## Mg2RuH6 (Fm-3m)
HSE06 results
calculated minimum vertical band gap: 4.558 eV

## orthorhombic ordered Sn$_{0.25}$Ge$_{0.5}$Si$_{0.25}$O$_{2}$ (Cmmm)
SG4 results
calculated minimum vertical band gap: 1.798 eV

## MgZnSSe (P63mc)
LDA results
calculated minimum vertical band gap: 1.944 eV

## tetragonal HgAl$_{2}$Te$_{4}$ (P$\bar{4}$2m)
PBEsol results
calculated minimum vertical band gap: 0.927 eV

## CuBr3 (R-3m), on the lattice of AgBr3
HSE06 results
calculated minimum vertical band gap: 1.171 eV

## NaBrF2 (P63/mmc), at 4 GPa
GW (G0W0@r2SCAN) results
calculated minimum vertical band gap: 5.169 eV

## half-Heusler ZrRhBi, +2% biaxial strain in the (001) plane
RS-DDH results
calculated minimum vertical band gap: 1.140 eV

## tetragonal Li$_{2}$BaSnO$_{4}$ (I$\bar{4}$2m)
DD-r2SCANH results
calculated minimum vertical band gap: 5.771 eV

## tetragonal CaAl$_{2}$S$_{4}$ (calcium thioaluminate) (I422)
PBEsol results
calculated minimum vertical band gap: 3.505 eV
observed: CaAl2S4 (Fddd): band gap = 4.83 eV (single crystal, 13 K, optical absorption)

## trigonal YHfSbO$_{6}$ (P312)
HSE06 results
calculated minimum vertical band gap: 5.184 eV

## CsTlO2 (R-3m), -2.25% biaxial strain in the (0001) plane, other dimensions held
HSE06 results
calculated minimum vertical band gap: 2.533 eV

## monoclinic ordered Mg$_{0.5}$Zn$_{0.5}$Se$_{0.25}$Te$_{0.75}$ (Cm), on the lattice of Mg2Zn2STe3
HSE06 results
calculated minimum vertical band gap: 2.318 eV

## Rb2SBr4 (I4/mmm)
HSE06 results
calculated minimum vertical band gap: 3.148 eV

## Ca4TeSF4 (C2/m)
HSE06 results
calculated minimum vertical band gap: 3.135 eV

## orthorhombic perovskite bismuth indate (Pna2$_{1}$), +1% biaxial strain in the (010) plane
v2-sregTM results
calculated minimum vertical band gap: 3.333 eV

## tetragonal Rb$_{2}$ZnH$_{4}$ (I4/mmm)
N12-SX results
calculated minimum vertical band gap: 3.116 eV

## CsScSeTe (R3m)
r2SCAN+D3(BJ)-ATM+SOC results
calculated minimum vertical band gap: 1.547 eV

## trigonal BaSbAsO$_{6}$ (P312)
r2SCAN results
calculated minimum vertical band gap: 4.038 eV

## trigonal CaSnF$_{6}$ (P312), at 16 GPa
GW (G0W0@PBE) results
calculated minimum vertical band gap: 9.784 eV

## trigonal HfSn$_{3}$S$_{3}$Se$_{5}$ (P3m1), +1% uniaxial strain along [11-20]
HSE06+D3(BJ) results
calculated minimum vertical band gap: 1.493 eV
strain energy: 0.858 meV per atom
tension-positive uniaxial stress: 1.155 GPa

## orthorhombic PbO (lead(II) oxide) (Imm2), +0.8% biaxial strain in the (001) plane
B1WC results
calculated minimum vertical band gap: 2.469 eV
observed: unstrained PbO (P4/nmm): smallest direct gap = 2.84 eV (300 K, optical absorption)

## orthorhombic B$_{2}$NP (Pmc2$_{1}$)
PBEsol results
calculated minimum vertical band gap: 0.863 eV

## lithium niobite (LiNbO$_{2}$), +2% biaxial strain in the (10-10) plane, other dimensions held
PBEsol results
calculated minimum vertical band gap: 1.493 eV

## tetragonal AuAlS$_{2}$ (I$\bar{4}$2d)
HSE06 results
calculated minimum vertical band gap: 1.903 eV

## orthorhombic InPO$_{4}$ (indium phosphate) (Cmmm)
HSE06 results
calculated minimum vertical band gap: 3.126 eV

## triclinic NiO$_{2}$F$_{2}$ (P$\bar{1}$), -2.4% uniaxial strain along [010]
HISS results
calculated minimum vertical band gap: 2.706 eV

## trigonal CsPbInCl$_{6}$ (P312), -2.4% uniaxial strain along [11-20]
PBEsol+D3(BJ) results
calculated minimum vertical band gap: 3.570 eV

## tetragonal RbAg$_{2}$CuS$_{2}$ (I4/mmm)
WC results
calculated minimum vertical band gap: 0.890 eV

## trigonal HfSn$_{2}$O$_{6}$ (P$\bar{3}$1m)
AM05+U results
calculated minimum vertical band gap: 3.022 eV

## rhombohedral ScInO$_{3}$ (R$\bar{3}$)
evGW0@PBEsol results
calculated minimum vertical band gap: 5.106 eV

## monoclinic ordered In$_{0.5}$Al$_{0.25}$Ga$_{0.25}$P$_{0.5}$Sb$_{0.5}$ (Cm), -2.4% biaxial strain in the (010) plane
AM05 results
calculated minimum vertical band gap: 0.605 eV

## NaGaAs (C2/m), at 6 GPa
LDA results
calculated minimum vertical band gap: 0.759 eV